Computed values

monoclinic CuS$_{3}$SnY (P2$_{1}$/m, no. 11)
functional: SG4
atomic volume: 20.3 Å³ per atom

orthorhombic Co$_{3}$CuHf$_{8}$ (C222, no. 21)
functional: PBEsol
atomic volume: 17.5 Å³ per atom

cubic PbPd$_{2}$Sn$_{3}$ (Pn$\bar{3}$m, no. 224)
functional: PBEsol
atomic volume: 23.1 Å³ per atom

triclinic Ag$_{4}$O$_{8}$SiSnZn$_{2}$ (P1, no. 1), -0.8% biaxial strain parallel to (100)
functional: HSE06
atomic volume: 14.1 Å³ per atom

orthorhombic Cu$_{2}$Ni$_{6}$Zn (Fmmm, no. 69)
functional: PBEsol
atomic volume: 10.8 Å³ per atom

orthorhombic BaPdS$_{2}$ (Cmcm, no. 63)
functional: SevenNet-0 (machine-learned potential)
atomic volume: 26.0 Å³ per atom

orthorhombic lanthanum vanadite (Imma, no. 74)
functional: PBEsol
atomic volume: 11.7 Å³ per atom
experimental value: LaVO3 (Pnma): volume = 12.08 Å³/atom (diffraction)

tetragonal CdN$_{2}$Zr (I4$_{1}$/amd, no. 141), +1% uniaxial strain parallel to [001]
functional: r2SCAN
atomic volume: 13.1 Å³ per atom

H4Hg2N2BrCl (Pmm2), -2.4% biaxial strain in the (001) plane
functional: PBEsol
atomic volume: 15.2 Å³ per atom

antiperovskite Ca$_{3}$OSn, -1.5% uniaxial strain parallel to [111]
functional: WC
atomic volume: 21.6 Å³ per atom
experimental value: unstrained Ca3OSn (Pm-3m): volume = 22.59 Å³/atom (diffraction)

tetragonal As$_{2}$La$_{2}$Ni$_{2}$SiSn (P4mm, no. 99), +0.5% biaxial strain parallel to (001)
functional: HSE06
atomic volume: 21.6 Å³ per atom

orthorhombic Co$_{5}$Pt$_{6}$ (Immm, no. 71)
functional: HSE06
remark: doubtful: it relaxed to a cell whose proportions differ from the given one's by over 8%
atomic volume: 14.7 Å³ per atom

orthorhombic Ag$_{2}$Au$_{7}$In$_{2}$ (Immm, no. 71)
functional: r2SCAN
atomic volume: 19.0 Å³ per atom

rhombohedral Cu$_{3}$FS$_{3}$Te (R3m, no. 160)
functional: sX-LDA
atomic volume: 18.7 Å³ per atom

orthorhombic Ag$_{2}$AlSbSe$_{4}$ (Cmme, no. 67)
functional: PBEsol
atomic volume: 21.3 Å³ per atom

Mo4TeS7 (R3m)
functional: GFN1-xTB (tight binding)
remark: doubtful: it relaxed to a cell whose proportions differ from the given one's by over 8%
atomic volume: 18.3 Å³ per atom

L12 titanium trialuminide, -1% uniaxial strain parallel to [110]
functional: PBEsol
atomic volume: 15.3 Å³ per atom

monoclinic NbO$_{8}$Ti$_{2}$V (P2/m, no. 10)
functional: MACE-MPA-0 (machine-learned potential)
atomic volume: 11.3 Å³ per atom

Al2TeSe (P-6m2)
functional: rev-vdW-DF2
atomic volume: 28.3 Å³ per atom

monoclinic Co$_{2}$Ni$_{3}$Pd$_{4}$ (C2/m, no. 12)
functional: EAM (force field)
atomic volume: 13.0 Å³ per atom

tetragonal CoGe$_{2}$O$_{7}$Sr$_{2}$ (P$\bar{4}$2$_{1}$m, no. 113)
functional: PBE+U
atomic volume: 15.4 Å³ per atom
experimental value: volume = 14.81 Å³/atom (diffraction)

IrGa2Al6 (P-62m)
functional: HSE06
atomic volume: 16.6 Å³ per atom

Hf2TiRu (P4/mmm)
functional: rSCAN
atomic volume: 18.2 Å³ per atom

rocksalt lanthanum nitride
functional: vdW-DF3-opt2
atomic volume: 18.3 Å³ per atom
experimental value: volume = 18.30 Å³/atom (diffraction)